SevenNet-0 (machine-learned potential) gives GeHfO3 (I4/m, #87) a formation energy of -2.49 eV/atom.
PBEsol predicts that ordered InP0.75As0.25 (Cm, #8) (ε_biax = +0.5% in the (010) plane) has an energy relative to the unstrained structure of 0.486 meV atom⁻¹ and a mean in-plane normal stress in the tension-positive convention of 0.614 GPa.
PBE gives ordered W0.5Mo0.5O3 (Pmma, #51) (ε_biax = -2% in the (100) plane) an energy relative to the unstrained structure of 14.51 meV atom⁻¹ and a mean in-plane normal stress in the tension-positive convention of -8.143 GPa.
PBEsol predicts that Al3P2As (P3m1) (+1% uniaxial strain along [0001], other dimensions held) has a lowest ω_opt(Γ) (< 0 if imaginary) of 75.52 cm-1 and an average ε∞ of 8.740.
PBE predicts that InPS4 (I-4, #82) (uniaxial [100] strain of +3%) (remark: without LO-TO splitting) has a maximum zone-center phonon frequency (no LO-TO splitting) of 527 cm-1.
PBE gives the cobalt nickel silicide CoNi3Si8 (C2/m, #12) (ε_biax = +2% in the (100) plane) an average DOS within approximately ±0.4 eV of the Fermi level of 0.217 states/eV per atom.
PBEsol predicts that Pb5SnC4Ge2 (P3m1, #156) has a formation energy of 1.02 eV/atom.
RPBE gives In4SbAs3 (P-43m) a V/N of 32.9 Å3/atom.
HSE06@PBE predicts that a 2D sheet of BiSb3Te6 has a calculated energy gap of 1.11 eV.
PBEsol gives ordered Sc0.8In0.2N (R-3m, #166) (ε_biax = +0.75% in the (0001) plane) an energy relative to the unstrained structure of 1.767 meV atom⁻¹ and a mean in-plane normal stress in the tension-positive convention of 3.470 GPa.
PBE gives Zn3SiO5 (P4/nmm, #129) (ε_biax = -0.5% in the (001) plane) a calculated energy gap of 1.77 eV.
r2SCAN predicts that AlBAs2 (P3m1, #156) (remark: doubtful: the result may have an error that comes from the set-up or the analysis) has a mean first-shell distance at the As site of 2.262 Å.
LAK gives ZrP2 (P6/mmm) an average DOS within approximately ±0.2 eV of the Fermi level of 0.513 states/eV per atom and a mean Fermi speed of 7.708 10⁵ m/s.
r2SCAN predicts that Ni6CSn2 (P-62m, #189) has a N(EF) of 0.319 states/eV per atom.
PBEsol gives α-In2CdSe4 (uniaxial [100] strain of -3.6%) (remark: doubtful) an average ε∞ of 8.170 and a polarization-averaged long-wavelength refractive index of 2.858.
PET-MAD-S 1.6 (machine-learned potential) predicts that ordered Si0.5Ge0.5 (P-3m1, #164) has a single-crystal elastic constant C44 of 42.27 GPa, a ν_VRH of 0.233, a hardness (Vickers, empirical estimate) of 7.548 GPa, a polycrystalline longitudinal elastic wave velocity vl of 6.064 km s⁻¹, an isotropic aggregate VS of 3.578 km s⁻¹ and a Debye temperature (elastic) of 425.0 K.
PBE gives a 2D sheet of PtTiS2Te2 (in the ZrPtS2Te2 lattice) (remark: doubtful) a conduction band minimum below the vacuum level of 4.59 eV.
PBE predicts that cubic SnK2Cl6 (Fm-3m, #225) (remark: doubtful) has a directional harmonic mean hole mass ⟨1/mh*⟩⁻¹ of 1.621 m₀.
SCAN gives the barium iron niobium oxide Ba2FeNbO6 (P4/mmm, #123) (relaxed from orthorhombic Amm2) (remark: doubtful: it includes the strain energy of another functional's geometry) a total energy with respect to the P4/mmm structure of -0.01 meV atom⁻¹.
WC predicts that SnCu (P4/mmm) (on the lattice of AlCu) has an average DOS within approximately ±0.2 eV of the Fermi level of 0.325 states/eV per atom and a mean Fermi speed of 12.98 10⁵ m/s.
In experiments on unstrained BiInO3 (Pnma), the volume is 13.99 Å³/atom (diffraction). PET-OMAD-S+D3(BJ) (machine-learned potential) predicts that the bismuth indium oxide BiInO3 (Pnma, #62) (ε_biax = +1% in the (001) plane) has a V/N of 13.5 Å3/atom.
LAK gives a 2D sheet of PTeAsSe2 (uniaxial strain εyy = +3%, y in-plane and ⊥ shortest lattice vector) (remark: doubtful: so small a gap may close between the k-points) a calculated energy gap of 0.10 eV.
PBEsol predicts that the scandium aluminum gallium nitride Sc2AlGaN4 (Cm, #8) (remark: without LO-TO splitting) has a maximum zone-center phonon frequency (no LO-TO splitting) of 685 cm-1.
PBE gives AlIn4N4As (Imm2, #44) an average DOS within approximately ±0.2 eV of the Fermi level of 0.149 states/eV per atom.